Computed values

L10 NiCu
functional: WC
mean atomic volume: 10.8 Å³/atom

C15 CaAl2 in Fd-3m, at 2 GPa
functional: PET-MAD-S 1.6 (machine-learned potential)
mean atomic volume: 20.6 Å³/atom
measured: CaAl2 (Fd-3m) at ambient pressure: volume = 21.49 Å³/atom (diffraction)

ZrVSi2 in Cmmm
functional: GGA-PBE
mean atomic volume: 15.5 Å³/atom

Fe2PtPdNi8 in P2/m, under biaxial strain of +1% in the (001) plane
functional: EAM (force field)
mean atomic volume: 11.6 Å³/atom

KZnAs in P63/mmc
functional: SevenNet-l3i5 (machine-learned potential)
mean atomic volume: 27.5 Å³/atom
measured: volume = 26.43 Å³/atom (diffraction)

Ge3SiO8 in Cmmm, under biaxial strain of +1.5% in the (100) plane
functional: rigid-ion Morse (force field)
mean atomic volume: 9.3 Å³/atom

TiSn3O8 in C2/m
functional: PET-OMat-S (machine-learned potential)
mean atomic volume: 12.1 Å³/atom

WMoO6 in P4/mmm
functional: DFT-LDA
mean atomic volume: 13.5 Å³/atom

Zn2SSe in P-4m2, uniaxial [001] strain of +1.2%
functional: PET-OMat-S (machine-learned potential)
mean atomic volume: 21.9 Å³/atom

Ru2CoAl3 in Pmmm
functional: PET-OMat-S (machine-learned potential)
mean atomic volume: 13.0 Å³/atom

NaMnO2 in P-1, -3% biaxial strain in the (001) plane
functional: GGA-PBEsol
mean atomic volume: 10.2 Å³/atom
measured: unstrained NaMnO2 (C2/m): volume = 10.70 Å³/atom (diffraction)

Sn4SiGe3 in Cm, under biaxial strain of -3% in the (001) plane
functional: PET-OMAD-S (machine-learned potential)
mean atomic volume: 27.1 Å³/atom

AuCu2Sn in Amm2
functional: GGA-PBE
mean atomic volume: 16.6 Å³/atom

ScGaO3 in R3c, pressure: 2.5 GPa
functional: GGA-PBE
mean atomic volume: 10.8 Å³/atom

Sn in Fm-3m
functional: revTPSS
mean atomic volume: 26.1 Å³/atom
measured: Sn (I41/amd): volume = 27.06 Å³/atom (298 K, diffraction)

RuCoNi2 in Cc, uniaxial [100] strain of +2.4%
functional: GGA-PBE
mean atomic volume: 11.8 Å³/atom